Calculated properties

[SevenNet-0 (machine-learned potential)] Mo₃RuCN₃ in Pm, monoclinic (remark: without LO-TO splitting): highest optical phonon frequency at Γ = 536 1/cm
[r2SCAN] BeMg₂Zn₂Te₅ in R3m, rhombohedral: static dielectric constant κ = 9.0
[OFR2] Sc4O in Pm-3m: cell volume per atom = 18.6 A^3/atom
[PBEsol] Fr₂KBiH₂F₄ in I4/mmm, tetragonal: cell volume per atom = 22.0 A^3/atom
[HSE06] Y₃GaN in Pm3̄m, cubic: DOS within ~0.2 eV of E_F = 0.335 states/eV per atom
[v2-sregTM] Hf₆CuAg₅ in Cmm2, orthorhombic: DOS within ~0.4 eV of E_F = 0.515 states/eV per atom
[vdW-DF-cx] Ta2Pd3Ru3Si4 in I4/mmm: DOS within ~0.4 eV of E_F = 0.651 states/eV per atom
[r²SCAN+D3(BJ)] Sb4Se4Br3Cl in P3m1: electron band mass = 0.33 m_e
[PBEsol] Ti2LiSb3 in P-4m2, on the lattice of Ti2ZnSb3: DOS within ~0.2 eV of E_F = 0.750 states/eV per atom, direction-averaged Drude plasma frequency = 2.592 eV, in-plane Drude plasma frequency = 2.805 eV, free-carrier plasma energy in the c direction = 2.103 eV, (ρλ)_avg over directions = 20.44 10⁻¹⁶ Ω m², in-plane ρλ product = 18.82 10⁻¹⁶ Ω m²
[LDA] La₂AuCu in Fm3̄m, cubic: theoretical electronic band gap = 0.00 eV
[r2SCAN] K₃La₃S₃Te₂Se in Cm, monoclinic: average ε_∞ = 4.924, mean long-wavelength refractive index = 2.219
[GFN1-xTB (tight binding)] GeSiC in P3m1 (remark: without LO-TO splitting): highest optical phonon frequency at Γ = 662 1/cm
[PBEsol] Ta₃Cu₂ in I4/mmm, tetragonal: theoretical electronic band gap = 0.00 eV
[PBEsol] TiCuCoAl in F-43m: frequency of the lowest Γ-point optical mode (negative values denote imaginary frequencies) = 128.0 1/cm
[PBEsol] Ti₂Si₂O₇ in C2/m, monoclinic: heat of formation = -2.82 eV atom⁻¹
[r2SCAN] GaBP₂ in R3m, rhombohedral, biaxially strained by +1% in the (0001) plane: frequency of the lowest Γ-point optical mode (negative values denote imaginary frequencies) = 140.2 1/cm, lattice thermal conductivity at 300 K, averaged over x, y and z = 42.60 W/(m·K), lattice thermal conductivity perpendicular to the c axis at 300 K = 42.58 W/(m·K), c-axis κ_lat at 300 K = 42.64 W/(m·K), mean phonon thermal conductivity κ_ph at 300 K, excluding phonon-isotope scattering = 45.87 W/(m·K)
[LDA] C40 VSi2 in P6422: cell volume per atom = 12.3 A^3/atom [measured: volume = 12.82 Å³/atom (diffraction)]
[PBEsol] Ba2AlAsO6 in Fm-3m (remark: without LO-TO splitting): highest optical phonon frequency at Γ = 666 1/cm
[PET-OMAD-S+D3(BJ) (machine-learned potential)] LiBeZrAu in F4̄3m, cubic: polycrystalline longitudinal sound velocity = 4.419 km/s, speed of sound (shear waves, polycrystal) = 1.926 km/s, θ_D from elastic constants = 265.6 K
[r²SCAN+rVV10] Sc4Te3 in R-3m, on the lattice of Sc4Se3 (remark: without LO-TO splitting): highest optical phonon frequency at Γ = 321 1/cm
[rVV10] Mg₃CdAt₈ in I4̄2m, tetragonal: heat of formation = -0.86 eV atom⁻¹
[HISS] Rb₂CaMgF₆ in Fm3̄m, cubic, 1.5 GPa: frequency of the lowest Γ-point optical mode (negative values denote imaginary frequencies) = 77.45 1/cm
[WC] PtCuS₂ in Pmna, orthorhombic: theoretical electronic band gap = 0.00 eV
[rSCAN] VGe in P2₁3, cubic, in the unit cell of RuGe: DOS within ~0.2 eV of E_F = 0.491 states/eV per atom